crystal & symmetry & system & measured & method & remark & result \\
\hline
Ta₃Ru₄Al & R3̄m, no. 166 & (112̄0) facet, 4.4 Å film & - & DFT-HSE06 & - & density of electronic states g(E) within roughly 0.2 eV on either side of the Fermi level 0.455 states/eV per atom \\
RhCoNiAl₃ & P3m1, no. 156 & (112̄0) facet, 8.2 Å film & - & DFT-r2SCAN & - & density of electronic states g(E) within roughly 0.2 eV on either side of the Fermi level 0.452 states/eV per atom; degree of spin polarisation around E_F 1.35 %; maximum atom-resolved spin moment 1.321 μB \\
Hf6CoPd2 & Amm2 & (010) surface, 13.7 Å film & - & BEEF-vdW & doubtful: it includes the strain energy of another functional's geometry & surface energy γ 1.52 J m⁻² \\
MgY₂Ag & P4/mmm, no. 123 & (110) facet, 13.0 Å film & - & DFT-r2SCAN & - & average nearest-neighbor distance 3.108 angstrom; slab thickness between the outermost nuclei 10.53 angstrom; minimum distance between any two atoms 2.994 angstrom \\
CoAl₁₁ & P3̄m1, no. 164 & neutral interstitial boron atom, 48-atom cell, Co-rich & - & DFT-PBEsol & - & formation enthalpy 1.02 eV \\
LaAuS₂ & Pmma, no. 51 & (001) facet, 5.8 Å film & - & DFT-PBEsol & - & IP 4.23 eV \\
BaLaFeO₄ & I4mm, no. 107 & (100) facet, 3.8 Å film & - & SevenNet-0 (machine-learned potential) & - & surface energy γ 0.61 J m⁻² \\
β-indium monoselenide & P6₃/mmc, no. 194 & neutral vacant indium site, 32-atom cell & - & DFT (LDA) & - & theoretical HOMO-LUMO energy gap ΔE_HL 0.000 eV \\
Au₁₀Zn₂Bi & P1̄, no. 2 & aluminum at the zinc position (site 1 of 2), 1 in 4 & - & DFT-HSE06 & - & ΔE_sub -0.54 eV \\
Mn2Ga2Se5 & P-3m1 & sheet, 1 layer & - & r²SCAN+rVV10 & not the ground state; doubtful & degree of spin polarisation around E_F 72.37 % \\
In4Ga3As4Sb3 & R3m & - & - & DFT-r2SCAN & - & theoretical HOMO-LUMO energy gap ΔE_HL 0.000 eV \\
cesium nickel bromide (CsNiBr₃) & P6₃/mmc, no. 194 & (112̄0) facet, 14.8 Å film & - & DFT-r2SCAN & - & IP 5.93 eV \\
Hf₂PtSi₂ & P4/mbm, no. 127 & - & - & DFT-PBEsol & - & density of electronic states g(E) within roughly 0.2 eV on either side of the Fermi level 0.415 states/eV per atom; G_H 97.00 GPa; isotropic Young's modulus in the Voigt–Reuss–Hill (VRH) scheme 247.9 GPa; elastic stiffness coefficient c11 307.8 GPa; elastic stiffness coefficient c12 130.1 GPa; elastic stiffness coefficient c13 139.7 GPa \\
ScCrO₄ & Cmcm, no. 63 & manganese at the chromium position, 1 in 6 & - & DFT-PBEsol & - & ΔE_sub 1.35 eV \\
Ca₃Cu₂O₅ & Immm, no. 71 & neutral oxygen interstitial, 50-atom cell & - & PBEsol+U & - & density of electronic states g(E) within roughly 0.4 eV on either side of the Fermi level 0.205 states/eV per atom \\
Ge₃Te₄ & C2/m, no. 12 & (010) facet, 9.9 Å film & - & PET-OMat-S (machine-learned potential) & doubtful: the cells may differ in a second way, such as a distortion that only some of them made, so their differences needn't come from the stated change & surface energy γ 0.11 J m⁻² \\
γ-CsPbI3 & Pnma & (001) surface, 8.8 Å film & - & DFT-HSE06 & - & theoretical direct band gap 3.506 eV \\
AuBi & Fm3̄m, no. 225 & (110) facet, 14.4 Å film & - & SevenNet-l3i5 (machine-learned potential) & - & surface energy γ 0.53 J m⁻² \\
Ag4Al3 & Cm & - & - & DFT-PBEsol & - & volume per atom 16.3 A^3/atom \\
CdRh₄Zn₂Ge & P4/mmm, no. 123 & - & - & DFT-PBEsol & - & density of electronic states g(E) within roughly 0.4 eV on either side of the Fermi level 0.371 states/eV per atom \\
perovskite YVO₃ & Pnma, no. 62 & (001) facet, 10.4 Å film & - & DFT-PBEsol & - & density of electronic states g(E) within roughly 0.2 eV on either side of the Fermi level 0.456 states/eV per atom; degree of spin polarisation around E_F 99.90 %; maximum atom-resolved spin moment 1.528 μB \\
ZrMoGe & Pnma, no. 62 & (100) facet, 10.5 Å film & - & DFT-PBEsol & - & density of electronic states g(E) within roughly 0.2 eV on either side of the Fermi level 0.667 states/eV per atom \\
Ti₄P₃ & I4̄3d, no. 220 & selenium at the phosphorus position, 1 in 12 & - & DFT (LDA) & - & density of electronic states g(E) within roughly 0.4 eV on either side of the Fermi level 0.746 states/eV per atom \\
CaLa₂AgAu₅ & Amm2, no. 38 & - & - & DFT-HSE06 & - & volume per atom 24.3 A^3/atom \\
Hf₂ZrTiO₈ & P4̄2m, no. 111 & - & - & DFT-HSE06 & - & a-axis length 5.050 angstrom; unit cell dimension c 5.048 angstrom \\
Ca₃ZnAl₃Sn₂ & P31m, no. 157 & indium at the tin position, 1 in 12 & - & DFT-r2SCAN & - & density of electronic states g(E) within roughly 0.4 eV on either side of the Fermi level 0.324 states/eV per atom \\
Pt2In3Ga & Pn-3m & - & - & N12 & - & E_f -0.41 eV per atom \\
perovskite calcium titanate & Pnma, no. 62 & - & band gap 3.24 eV (powder, diffuse reflectance) & SCAN0 & - & theoretical largest gap near E_F 4.997 eV; theoretical HOMO-LUMO energy gap ΔE_HL 4.997 eV \\
Co₂PtNi₄ & Imm2, no. 44 & (100) facet, 5.1 Å film & - & DFT-PBEsol & - & net spin moment 1.02 μ_B/atom \\
RuCo6 & R-3 & (10-11) surface, 4.1 Å film & - & DFT-PBEsol & - & surface energy γ 3.01 J m⁻² \\
Rb5AuO2Te & P4/mmm & - & - & GW (G0W0@r²SCAN) & - & median of the optical transition energies 7.119 eV \\
Ti₄RhCo & P4/mmm, no. 123 & - & - & DFT (LDA) & - & density of electronic states g(E) within roughly 0.4 eV on either side of the Fermi level 0.844 states/eV per atom \\